DFT results

Task: estimate the PBE+U result for K2NaCrF6 (space group Fm-3m).
Answer: length of lattice vector a 8.436 Å
As measured, it has a = 8.275 Å (single crystal, 293 K, single-crystal X-ray diffraction).

Q: What does DFT-PBE give for Ni2InSb (space group Pmn21) (+1.5% uniaxial strain along [010])?
A: The length of lattice vector a is 3.812 Å, the unit-cell edge length b is 6.244 Å, the c lattice constant is 5.724 Å, the mass density is 8.629 g/cm3, the mean nearest-neighbor separation is 2.585 Å and the shortest bond length from Ni to its first coordination sphere is 2.524 Å.

Q: What does r2SCAN+D3(BJ) give for trigonal MoTaS₂Te₂ (space group P3m1)?
A: The length of lattice vector a is 3.426 Å, the c lattice constant is 13.07 Å, the mass density is 7.447 g/cm3 and the mean nearest-neighbor separation is 2.549 Å.

Task: estimate the DFT-PBEsol result for rhombohedral Ni₃FeLi₂O₈ (space group R3̄m) (remark: doubtful).
Answer: length of lattice vector a 5.664 Å, c lattice constant 13.78 Å, mass density 4.863 g/cm3, mean nearest-neighbor separation 1.893 Å, shortest bond length from Li to its first coordination sphere 1.926 Å and longest Li–neighbour distance in the first coordination sphere 1.931 Å